diantimony trisulfide (Sb₂S₃) (space group C2/m, No. 12), two-dimensional structure, 2 layers by HSE06@PBE => ionization potential 6.25 eV
ordered AuZn₀.₂₅Cd₀.₇₅ (space group R3̄m, No. 166) by PET-MAD-S 1.6 (machine-learned potential) (remark: doubtful: it relaxed to a cell whose proportions differ from the given one's by over 8%) => formation energy -0.09 eV/atom
Ga2 Ge1 Te1 (space group R3m, No. 160) by PBE+D3(BJ) => density of states within about 0.2 eV of the Fermi level 0.062 states/eV per atom
Al2 In1 O6 Y1 (space group R32, No. 155) by PBEsol => hole mass (harmonic mean over directions) 0.726 m_e
ordered W₀.₅Mo₀.₅Ge₀.₅Si₁.₅ (110) (space group P4mm, No. 99), 6.8 Å film by PW91 => density of states within about 0.2 eV of the Fermi level 0.658 states/eV per atom
ordered W₀.₅Mo₀.₅O₃ (space group Pmn2₁, No. 31), two-dimensional structure, 1 layer by LDA => theoretical smallest direct gap 2.124 eV
Sn3GeSe4 (space group Pm-3m) by rev-vdW-DF2 => theoretical band gap 0.00 eV
ordered GeS₀.₅Se₀.₅ (space group P2₁/m, No. 11), two-dimensional structure, 1 layer by rev-vdW-DF2 => cleavage energy 0.50 J/m2
WNbS2Se2 (space group P3m1), P substituting for Se (next to 3 Nb), 1 in 8 by GFN1-xTB (tight binding) => density of states within about 0.4 eV of the Fermi level 0.594 states/eV per atom
magnesium metagermanate (MgGeO₃) (space group C2/m, No. 12) by PBE => mean distance from Ge to its nearest neighbour 1.754 Å
R-diniobium pentoxide (space group C2/m, No. 12) by PBEsol => formation energy -2.76 eV/atom [measured: Nb2O5 (phase not stated): formation enthalpy = -1900 kJ/mol (298 K)]
RuNiGe2 (space group P21), (100) surface, 14.3 Å film by PBEsol => work function 4.51 eV
caesium hexachlorogermanate (Cs₂GeCl₆) (space group Fm3̄m, No. 225), (111) face, 22.8 Å film by HSE06@PBE => theoretical band gap 3.44 eV
C5 Ta4 V1 (space group R3̄m, No. 166) by PBEsol => density of states within about 0.4 eV of the Fermi level 0.364 states/eV per atom
Cl1 F1 H1 Na1 (space group R3m, No. 160) by PBE => volume 19.1 Å³/atom
ordered W₀.₅Mo₀.₅PAs (space group P1, No. 1) by PBE => density of states within about 0.4 eV of the Fermi level 0.217 states/eV per atom
LaAgF4 (space group R-3m), (11-20) surface, 4.1 Å film by PBEsol => electron affinity 3.04 eV
zinc-blende Si₀.₅Ge₀.₅ by rev-vdW-DF2 => longitudinal speed of sound in a polycrystal 6.242 km/s, transverse speed of sound in a polycrystal 3.837 km/s, elastic Debye temperature 449.7 K
ordered HfSnSe₁.₅S₂.₅ (space group P1, No. 1), point defect P(S) (site 1 of 5), 1 in 10 by PET-OMat-S (machine-learned potential) (remark: doubtful: it includes the strain energy of another functional's geometry) => substitution energy 2.54 eV
Cd1 In2 (001) (space group C2/m, No. 12), 22.8 Å film by PBEsol => work function 4.05 eV
HfZrC2 (space group P4/mmm), neutral C vacancy (next to 4 Hf and 2 Zr), 32-atom cell, from the pure elements by PET-OMAD-S (machine-learned potential) => formation energy 1.35 eV
ordered Sc₀.₅Al₀.₅N (space group Pmn2₁, No. 31) by MACE-MPA-0+D3(BJ) (machine-learned potential) => formation energy -1.64 eV/atom
D023 zirconium trialuminide (space group I4/mmm, No. 139), point defect Hg(Al) (site 3 of 3), 16.7% Hg by PBE => density of states within about 0.4 eV of the Fermi level 0.337 states/eV per atom
B2 nickel monoaluminide (110), 12.0 Å film by SevenNet-l3i5 (machine-learned potential) => surface energy 1.50 J/m2
Mg1 O3 Zn2 (space group Immm, No. 71) by HSE06@PBE => theoretical widest gap near the Fermi level 3.574 eV, theoretical gap between filled and empty levels 3.574 eV [measured: Mg1 O3 Zn2 (alloy, P63mc): band gap = 3.99 eV (film, optical transmission)]
wurtzite cadmium monoxide (101̄0), 15.7 Å film by PBEsol => surface energy 0.80 J/m2 [measured: CdO (Fm-3m): mean surface energy = 0.5 J/m² (rough surface enthalpy from heat of dissolution of powder, heat of solution calorimetry)]
ordered AlP₀.₇₅As₀.₂₅ (space group Amm2, No. 38) by r2SCAN => theoretical band gap 1.66 eV
Ag2 Cl6 Cu3 Na1 (space group P31m, No. 157) by GFN1-xTB (tight binding) => theoretical band gap 2.07 eV
ordered WS₁.₅Se₀.₅ (space group Pmm2, No. 25), point defect Re(W) (site 3 of 4), 1 in 8 by PBE+D3(BJ) => substitution energy 1.81 eV
ordered InP₀.₆As₀.₄ (100) (space group I4̄m2, No. 119), 4.3 Å film by WC => electron affinity 3.49 eV
La1 Pd2 Sb2 (space group P4/nmm, No. 129), point defect V(Sb) (q = 0) (5-fold site), 30-atom cell by r2SCAN => density of states within about 0.4 eV of the Fermi level 0.469 states/eV per atom
HfTiB4 (space group Immm) by PBE => density 8.010 g/cm³, mean distance to the nearest neighbour 2.004 Å, lattice constant a 3.093 Å, lattice constant b 5.352 Å, lattice constant c 6.753 Å, mean distance from Ti to its 12 nearest neighbours 2.454 Å